At the hybrid DFT (HSE06) level, In2GaAs2Sb(010) surface [Cm, No. 8] (8.6 Å slab) shows a calculated bandgap of 1.56 eV.
At the DFT-PBEsol level, a H dopant on a F site in KBe2BO3F2 [R32, No. 155] (1/8 substitution) shows a unit-cell edge length a of 4.431 Å, a lattice constant c of 18.71 Å, an average distance from the dopant site to its nearest neighbor of 1.454 Å and a relative change in volume per atom of -0.551 %.
According to DFT-PBE, a Cl dopant on a S site in sulvanite-type Cu3TaS4 (25% Cl-doped) has a calculated widest band gap in the vicinity of the Fermi level of 0.490 eV and a calculated electronic gap between occupied and empty levels of 0.000 eV. Experimentally, undoped Cu3TaS4 (sulvanite, P-43m) has a band gap of 2.75 eV.
According to DFT (LDA), HfVS4 [P2/m] has a magnetic moment per atom of 0.12 μ_B/atom.
At the DFT (r2SCAN) level, ordered TiSn0.5Ge0.5O4(001) surface [Immm, No. 71] (9.8 Å slab) shows an IP of 7.44 eV.
According to DFT-PBEsol, the aluminum phosphide AlP [Imm2, No. 44] ((110) biaxial strain, ε_∥ = -1%) has a unit-cell edge length a of 3.830 Å, a cell length b of 3.891 Å and a lattice constant c of 5.416 Å.
According to PBE+D3(BJ), a neutral S vacancy (site 5 of 7) in W4SeS7 [Cm] (24-atom cell, from the pure elements) has a defect formation energy of 3.44 eV.
According to PET-OMAD-S (machine-learned potential), CsCl-type IrAl has a ΔE_f of -0.92 eV atom⁻¹. In experiments on it, the formation enthalpy is -185 kJ/mol (give or take 0.018, by direct synthesis calorimetry).